Simulation summary

According to PET-OMat-S (machine-learned potential), Ta2Mo2CoIrRh2 (Pmmm) (2 + 2 superlattice) has an atomic volume of 15.0 Å3/atom. According to r2SCAN, Al4Se3STe2 (Cm) has an atomic volume of 28.1 Å3/atom. At the r2SCAN level, Ta2AsP (Cm) shows an atomic volume of 16.6 Å3/atom. According to PBEsol, Fe4Ti2SiGe (P4/mmm) (1 + 1 superlattice) has an atomic volume of 11.4 Å3/atom. According to PET-OMat-S (machine-learned potential), Fe2Ni5Pd5 (Pmma) (2 + 2 superlattice) has an atomic volume of 13.0 Å3/atom. According to PBEsol, MnFe (Pm-3m) has an atomic volume of 10.7 Å3/atom. According to PBEsol, B2AsP (P-4m2) (4 + 4 superlattice) has an atomic volume of 12.6 Å3/atom. At the PET-OMat-S (machine-learned potential) level, PuGa2 (P6/mmm) shows an atomic volume of 20.4 Å3/atom. At the WC level, D03 triiron aluminide shows an atomic volume of 11.5 Å3/atom. According to HISS, CaPd2GeSi (I4mm) has an atomic volume of 18.0 Å3/atom. At the HISS level, Sc4FeCo (I422) shows an atomic volume of 18.6 Å3/atom. According to r2SCAN, BaPbTi2O6 (P4mm) (2 + 2 superlattice) has an atomic volume of 12.7 Å3/atom. According to MS-PBEl, TaAs (Pnma) has an atomic volume of 17.4 Å3/atom. According to r2SCAN, Ir2Co3Ni3 (Pmm2) (1 + 1 superlattice) has an atomic volume of 11.8 Å3/atom. At the SevenNet-0 (machine-learned potential) level, Zr2NbVC2N2 (P2/m) (2 + 2 superlattice) shows an atomic volume of 11.4 Å3/atom. According to PBEsol, NbAs2 (niobium diarsenide) (C2/m) has an atomic volume of 17.7 Å3/atom. When it is measured, the volume is 18.01 Å³/atom (295 K, diffraction).